InAl4P4As (R3m), +2% uniaxial strain along [1-100]; PBEsol (remark: without LO-TO splitting); highest zone-center phonon 457 cm-1
Al2 In2 P3 Sb1 (R3m), +2% biaxial strain in the (11-20) plane; PET-OMat-S (machine-learned potential) (remark: without LO-TO splitting); highest zone-center phonon 403 cm-1
Bi1 O4 Rb2 Sb1 (C2), +3% uniaxial strain along [100], other dimensions held; r2SCAN (remark: without LO-TO splitting); highest zone-center phonon 608 cm-1
Cu2Co2PtNi (P4/mmm); HSE06 (remark: doubtful; without LO-TO splitting); highest zone-center phonon 234 cm-1
BiInTe2 (R-3m); PBEsol (remark: without LO-TO splitting); highest zone-center phonon 104 cm-1
FrAgF5 (C2/m), +2% biaxial strain in the (010) plane; PBEsol (remark: without LO-TO splitting); highest zone-center phonon 593 cm-1
Ga1 Sr1 Y1 (I4/mmm); HSE06 (remark: without LO-TO splitting); highest zone-center phonon 165 cm-1
Ca1 Cd2 Se4 Zn1 (R3m), at 4 GPa; PBEsol (remark: without LO-TO splitting); highest zone-center phonon 282 cm-1
N2 Nb1 V1 (P3m1); PET-MAD-S 1.6 (machine-learned potential) (remark: without LO-TO splitting); highest zone-center phonon 622 cm-1
NiAs-type NbS; MACE-MPA-0 (machine-learned potential) (remark: without LO-TO splitting); highest zone-center phonon 382 cm-1
In1 Lu1 O8 Ta2 (Cm); PBEsol (remark: without LO-TO splitting); highest zone-center phonon 881 cm-1
Hf1 O7 Si2 V1 (C2), at 3 GPa; PET-OMat-S (machine-learned potential) (remark: without LO-TO splitting); highest zone-center phonon 1166 cm-1
Pb4 S3 Se2 Sn1 (Imm2); SevenNet-l3i5 (machine-learned potential) (remark: without LO-TO splitting); highest zone-center phonon 208 cm-1
Ni1 Pd1 (R-3m); PBEsol (remark: without LO-TO splitting); highest zone-center phonon 284 cm-1
B1 Ga2 In1 N4 (R3m); GFN1-xTB (tight binding) (remark: without LO-TO splitting); highest zone-center phonon 981 cm-1
S2 Sc2 Te1 (R3m); r2SCAN+rVV10 (remark: without LO-TO splitting); highest zone-center phonon 330 cm-1
In2 Se1 (Cmcm); HSE06 (remark: without LO-TO splitting); highest zone-center phonon 124 cm-1
hexagonal Pd2Si; PET-OMat-S (machine-learned potential) (remark: without LO-TO splitting); highest zone-center phonon 341 cm-1
Cu2 Mn1 Ni1 (I4/mmm), on the lattice of MnPtCu2; r2SCAN (remark: without LO-TO splitting); highest zone-center phonon 217 cm-1
zinc-blende BeSe, +1.5% biaxial strain in the (001) plane; PBEsol (remark: without LO-TO splitting); highest zone-center phonon 497 cm-1 [expt.: BeSe (F-43m): highest zone-centre phonon 501 cm⁻¹ (film, Raman scattering)]
As2 Bi4 Se3 (P-3m1), -3% uniaxial strain along [1-100], other dimensions held; r2SCAN+D3(BJ) (remark: without LO-TO splitting); highest zone-center phonon 187 cm-1
Au1 O2 Y1 (P63/mmc); r2SCAN (remark: without LO-TO splitting); highest zone-center phonon 682 cm-1
Al5 Ru1 (Pmmm); PBEsol (remark: without LO-TO splitting); highest zone-center phonon 424 cm-1
Br4 F4 Pb3 Sn1 (Cm), -1.6% uniaxial strain along [010]; rVV10 (remark: without LO-TO splitting); highest zone-center phonon 344 cm-1